First-principles data

Crystal  Space group  Case  Method  Remark  Result  measured
HfSSe  No. 156  -  LAK  -  computed direct band gap 2.123 eV  -
PbSi2N4  No. 11  -  SCAN  -  computed electronic band gap 1.19 eV  -
R8 elemental silicon  -  ε_biax = -1% in the (0001) plane  HSE03  -  computed electronic band gap 0.00 eV  unstrained Si (diamond cubic, Fd-3m): band gap = 1.1 eV
ordered Ge0.5Si0.5O2  No. 113  -  GGA-PBE  without LO-TO splitting  highest Γ-point phonon frequency 847 cm⁻¹  -
VPt2Se4Te2  No. 164  2 GPa  PBE+D3(BJ)  -  volumetric change -2.972 %  -
InSn  Pm-3m  -  MACE-MPA-0 (machine-learned potential)  without LO-TO splitting  highest Γ-point phonon frequency 88 cm⁻¹  -
ScAlN2  P-6m2  -  r²SCAN  -  ΔEf -1.62 eV/atom  -
TiMoSe4  No. 187  uniaxial strain ∥ [0001]: -1.5%  optB86b-vdW  -  DOS near EF (about ±0.2 eV) 0.241 states/eV per atom  -
VMn2Al  No. 131  -  MACE-MPA-0 (machine-learned potential)  -  bulk elastic modulus 173 GPa  -
ordered Mg0.5Zn0.5O  No. 141  uniaxial strain ∥ [100]: +1%  GGA-PBEsol  -  static dielectric constant ε0 16.2  -
laffittite (AgHgAsS3)  -  -  LDA  -  volume 20.6 Å^3/atom  volume = 21.86 Å³/atom (diffraction)
CoAg3Cu2  No. 99  1.5 GPa  GGA-PBE  -  magnetization M 0.26 μB/atom  -
titanium(III) nitride  No. 194  fixed ZrN cell  GGA-PBEsol  doubtful  average Fermi velocity 2.900 10⁵ m/s  -
cubic Laves phase HfCo2  -  ferromagnetic (001) planes stacked antiferromagnetically  GGA-PBE  -  largest local spin magnetic moment μ_spin 0.000 Bohr magnetons; ΔE vs. the FM-initialized calculation 5.25 meV per Co atom  -
molybdenum(IV) selenide  -  2D slab, in-plane εxx = εyy = -1%  HSE06@PBE  -  computed electronic band gap 2.02 eV  -
aluminum orthoniobate  No. 4  -  WC  doubtful  orientationally averaged effective hole mass (harmonic average) 2.447 m_e  -
hexagonal Gd2O3  P-3m1  -  CHGNet 0.3.0 (machine-learned potential)  -  volume 14.5 Å^3/atom  Gd2O3 (Ia-3): volume = 15.70 Å³/atom (diffraction)
O3-type sodium thiochromite  No. 166  -  MACE-MPA-0 (machine-learned potential)  -  C44 26.60 GPa; Poisson's ratio νH in the Hill approximation 0.271; longitudinal wave velocity of the polycrystalline aggregate 5.952 km s⁻¹; speed of sound (shear waves, polycrystal) 3.335 km s⁻¹; θD from the mean sound velocity 419.8 K  -
Ca2AuAs  No. 225  ε_biax = +3% in the (110) plane  GGA-PBE  -  energy difference ΔE with respect to the unstrained lattice 12.00 meV/atom; mean in-plane stress σ∥ (positive = tensile) 2.498 GPa  -
Ga7N2P5  No. 160  ε_biax = +0.5% in the (0001) plane  GGA-PBEsol  -  energy difference ΔE with respect to the unstrained lattice 0.538 meV/atom; mean in-plane stress σ∥ (positive = tensile) 1.011 GPa  -
PbSiAs2  No. 160  +1.5% (0001) biaxial strain, out-of-plane dimension fixed  PBE+D3(BJ)  -  average nearest-neighbour interatomic distance 2.463 Å; shortest bond length from As to its first coordination sphere 2.314 Å; distance from As to its farthest first-shell neighbor 2.488 Å  -
Sb2TaMoO8  No. 82  -  AM05  doubtful: the average over energy may be far from the value at the Fermi level itself, and can even change the other way  spin polarization near EF 37.84 %  -
SnGeSiSe6  No. 3  ε_biax = +1.6% in the (100) plane  GGA-PBEsol  -  volume 35.7 Å^3/atom  -
MoCoB  Pnma  +0.5% biaxial strain in the (010) plane  PET-MAD-S 1.6 (machine-learned potential)  -  volume 10.1 Å^3/atom  unstrained MoCoB (Pnma): volume = 10.26 Å³/atom (diffraction)